According to PBEsol, monoclinic InRb₅C₂O₆F₂ [Pm] (remark: without LO-TO splitting) has a top optical phonon of 1451 cm-1.
According to r2SCAN+D3(BJ), chalcopyrite AlAgS₂ (P = 1.5 GPa) (remark: without LO-TO splitting) has a top optical phonon of 464 cm-1.
When HfO2 (P21/c) is measured, the highest zone-centre phonon is 773 cm⁻¹ (Raman scattering). At the r²SCAN level, anatase HfO₂ (remark: without LO-TO splitting) shows a top optical phonon of 655 cm-1.
At the MACE-MPA-0 (machine-learned potential) level, rhombohedral ZnCuIrLa [R3m] (constrained to the SrIrCuZn lattice) (remark: without LO-TO splitting) shows a top optical phonon of 203 cm-1.
At the rev-vdW-DF2 level, O1-NiO₂ (-0.75% strain applied along the [11̄00] axis) (remark: without LO-TO splitting) shows a top optical phonon of 637 cm-1.
According to r²SCAN, monoclinic BiPbO₂F [P2₁/m] (-1.5% strain applied along the [001] axis) (remark: without LO-TO splitting) has a top optical phonon of 483 cm-1.
At the PBEsol level, trigonal AlGa₃P₂As₂ [P3m1] (ε = +2.4% along [11̄00], all other strain components zero) (remark: without LO-TO splitting) shows a top optical phonon of 406 cm-1.
According to PBEsol, Ag2PbSiTe4 [I-42m] (remark: without LO-TO splitting) has a top optical phonon of 329 cm-1.
According to r²SCAN, trigonal Ga₄PAs₃ [P3m1] (remark: without LO-TO splitting) has a top optical phonon of 363 cm-1.
At the PET-OMat-S (machine-learned potential) level, Co3Al [Fm-3m] (remark: without LO-TO splitting) shows a top optical phonon of 342 cm-1.
At the r²SCAN level, Pd3Cu [Pm-3m] (remark: without LO-TO splitting) shows a top optical phonon of 229 cm-1.
At the r²SCAN level, tetragonal Mg₄Rb₂KCsP₄ [I4mm] (remark: without LO-TO splitting) shows a top optical phonon of 340 cm-1.
Measurements on unstrained SiO2 (P42/mnm) find a highest zone-centre phonon of 966.2 cm⁻¹ (Raman). According to r²SCAN, stishovite (SiO2) [P42/mnm] (-3% uniaxial strain along [100]) (remark: without LO-TO splitting) has a top optical phonon of 975 cm-1.
At the PET-OMat-S+D3(BJ) (machine-learned potential) level, Hf3Zr2S6Se4 [P3m1] (at 1 GPa) (remark: without LO-TO splitting) shows a top optical phonon of 344 cm-1.
According to r2SCAN+D3(BJ)-ATM, delafossite CuScO₂ [R3̄m] (-1.6% strain applied along the [11̄00] axis) (remark: without LO-TO splitting) has a top optical phonon of 709 cm-1.
When unstrained MoP (P-6m2) is measured, the highest zone-centre phonon is 409 cm⁻¹ (single crystal, Raman at room temperature). According to PBEsol, hexagonal MoP (+1% isotropic strain within the (112̄0) plane) (remark: without LO-TO splitting) has a top optical phonon of 403 cm-1.